DFT results

| Compound | Symmetry | System | Method | Remark | Result | measured |
|---|---|---|---|---|---|---|
| orthorhombic scandium hafnium nitride (ScHf3N) | Cmcm, #63 | - | PBE | doubtful: the average over energy may be far from the value at the Fermi level itself, and can even change the other way | density of states within about 0.4 eV of the Fermi level 0.668 states/eV per atom | - |
| (11-20) CuPt-ordered Ga2AsSb surface | - | film thickness 4.2 Å | SevenNet-l3i5 (machine-learned potential) | - | surface energy 0.40 J/m2 | - |
| trigonal tungsten aluminum nitride (WAlN2) | P3m1, #156 | (11-20) surface, film thickness 4.5 Å | PBE | doubtful: it includes the strain energy of another functional's geometry | surface energy 1.65 J/m2 | - |
| trigonal MoSeTe | P-3m1, #164 | - | HSE06@PBE | - | calculated smallest direct gap 1.820 eV | - |
| monoclinic hafnium zirconium titanium nitride (Hf2ZrTiN4) | C2/m, #12 | - | r2SCAN+D3(BJ) | doubtful: it includes the strain energy of another functional's geometry | formation energy -1.97 eV/atom | - |
| CsCl-type FeTi | - | - | PBE | - | density of states within about 0.4 eV of the Fermi level 0.403 states/eV per atom; shear modulus (Hill average) 97.82 GPa; Young's modulus (Hill average) 251.7 GPa; elastic constant C11 386.8 GPa; elastic constant C12 101.5 GPa; elastic constant C44 75.68 GPa | C11 310 GPa (B2 (CsCl type), ultrasonic resonance and velocity), C12 86 GPa (B2 (CsCl type), ultrasonic resonance and velocity), C44 74.9 GPa (B2 (CsCl type), ultrasonic resonance and velocity) |
| tetragonal Al3NAs2 | I-4m2, #119 | - | LDA | doubtful: it includes the strain energy of another functional's geometry | formation energy -0.56 eV/atom | - |
| orthorhombic cesium triiodide | Pnma, #62 | Ba-on-Cs substitution, doped with 12.5% barium | PBE | - | lattice constant a 11.35 Å; lattice constant b 7.170 Å; lattice constant c 10.29 Å; mean distance from the doped site to its 10 nearest neighbours 3.901 Å; change in volume per atom -2.201 % | - |